Calculated properties

With WC, we obtain for NiAs-type SnCu(10-10) surface in P6₃/mmc, no. 194 (slab thickness = 7.1 Å) a workfunction of 4.1 eV. Calculations on a neutral Vac_S center (site 1 of 2) in Pt₃S₂Se₄ in P3m1, no. 156 (36-atom supercell, referenced to the pure elements) with optB88-vdW yield an energy of formation of 2.1 eV. Calculations on a neutral Sb vacancy (6-fold site) in orthorhombic Sb2Se3 in Pnma (40-atom cell) with r2SCAN+rVV10 yield a calculated largest spacing between adjacent energy levels near the Fermi level of 0.901 eV and a calculated E_gap (HOMO-LUMO) of 0.000 eV. Experiment gives undoped Sb2Se3 (Pnma) a band gap of 1.15 eV. With HSE06@PBE, we obtain for As substituting for S in BaS2 in C2/c (6.25% As) a calculated E_gap (HOMO-LUMO) of 0.854 eV and a largest local spin magnetic moment μ_spin of 0.227 μB. Calculations on a neutral Vac_P center (next to 3 Nb and 3 Ta) in tantalum niobium phosphide (TaNb₂P₃) in P-6m2, no. 187 (periodic cell with 24 atoms) with LAK yield an average DOS within approximately ±0.4 eV of the Fermi level of 0.312 states/eV per atom. With vdW-DF-C09, we obtain for a neutral As_Sb center in ordered Ga₀.₅Al₀.₅Sb₀.₂₅As₀.₇₅ in Amm2, no. 38 (48-atom supercell, referenced to the pure elements) (remark: doubtful: it includes the strain energy of another functional's geometry) an energy of formation of -0.9 eV. With PBEsol, we obtain for zinc oxide(10-10) surface (slab thickness = 14.0 Å) a conduction band minimum below the vacuum level of 5.0 eV. In experiments on it, the electron affinity is 4.6 eV (single crystal, (10-10) face, sputtered and annealed, extrapolated to time zero after annealing, ARUPS). With r2SCAN, we obtain for a neutral Vac_As center in ordered LiZnP₀.₅As₀.₅ in R3m, no. 160 (+1.2% equibiaxial strain in (0001) ∥ cubic {111}, supercell size: 24 atoms, pure elemental reservoirs) (remark: doubtful: it includes the strain energy of another functional's geometry) an energy of formation of 3.1 eV. Calculations on Sn₂CGe in P-4m2, no. 115 with PBEsol yield an average DOS within approximately ±0.4 eV of the Fermi level of 0.198 states/eV per atom. With PBEsol, we obtain for RuSbS(001) surface in P2₁/c, no. 14 (slab thickness = 11.5 Å) a workfunction of 4.7 eV. Calculations on a Sb_Ge center in ordered Ge₀.₂₅Si₀.₇₅ in P-3m1, no. 164 (1 of 8 replaced) with r2SCAN yield a lattice parameter along the a axis of 3.893 Å, a c-axis lattice parameter of 12.80 Å, an average of the 4 shortest interatomic distances from the doping site of 2.565 Å and a volume change per atom of 1.468 %. With AM05, we obtain for rocksalt strontium sulfide in Fm-3m, no. 225 a mean atomic volume of 27 Å^3/atom. Experiment gives it a volume of 27.27 Å³/atom (diffraction). Calculations on Ti₂NbCN₂ in P-3m1, no. 164 with PBE yield an average DOS within approximately ±0.4 eV of the Fermi level of 0.384 states/eV per atom, a polycrystalline shear modulus in the Voigt-Reuss-Hill approximation of 175.6 GPa, a Hill Young's modulus E_H of 435.4 GPa, an elastic constant C11 of 500.2 GPa, an elastic constant C12 of 143.4 GPa and an elastic constant C13 of 186.5 GPa. Calculations on a Sb_Ti center in TiSiC₂ in P6₃mc, no. 186 (25% Sb substitution) with LDA yield a calculated largest spacing between adjacent energy levels near the Fermi level of 0.711 eV and a calculated E_gap (HOMO-LUMO) of 0.000 eV. With Stillinger-Weber (force field), we obtain for ordered Zn₀.₈Cd₀.₂S₀.₈Se₀.₂ in Cm, no. 8 a polycrystalline shear modulus in the Voigt-Reuss-Hill approximation of 31.46 GPa, a Hill Young's modulus E_H of 82.84 GPa, a Γ-point frequency of the computational cell's topmost phonon branch of 456.1 cm⁻¹, an enthalpy of mixing ΔH_mix from the Imm2 end members Cd₅S₄Se and Zn₅S₄Se of 12.80 meV atom⁻¹, a Poisson's ratio from the Hill-averaged bulk and shear moduli of 0.317 and a longitudinal wave speed c_L in a polycrystal of 5.105 km s⁻¹. With LDA, we obtain for Ga3BP4 in P-43m (remark: doubtful: it includes the strain energy of another functional's geometry) a formation energy per atom of -0.3 eV/atom.